[DFT (r2SCAN)] BaZnS2 in Pnma: formation energy = -1.69 eV per atom
[DFT (r2SCAN)] Mn2SiN3 in Cc: formation energy = -0.81 eV per atom
[r²SCAN+rVV10] Sr(OH)2 in Cm: formation energy = -1.96 eV per atom; vs experimental value: Sr(OH)2 (Pnma): formation enthalpy = -959 kJ/mol (298 K)
[DFT (r2SCAN)] P2SeS2 in Cm: formation energy = -0.12 eV per atom
[DFT (PBE)] Ba2CaSeO6 in Fm-3m: formation energy = -2.14 eV per atom
[r²SCAN+U] VWCl6 in R-3: formation energy = -1.19 eV per atom
[DFT (r2SCAN)] HfTaBe2B2 in P63/mmc: formation energy = -0.70 eV per atom
[DFT (r2SCAN)] Zr2B in P63/mmc: formation energy = -0.48 eV per atom
[r²SCAN+rVV10] hexagonal ZnTiO3: formation energy = -2.71 eV per atom; vs experimental value: formation enthalpy = -309.1 kcal/mol (298 K)
[DFT (r2SCAN)] Sr2IrO4 in Cmce: formation energy = -2.19 eV per atom
[HSEsol] Na2Se2 in P63/mmc: formation energy = -0.93 eV per atom; vs experimental value: formation enthalpy = -193.9 kJ/mol for NaSe (reaction calorimetry in liquid ammonia)
[DFT (r2SCAN)] SrTh2O4(O2) in P63/mmc: formation energy = -3.31 eV per atom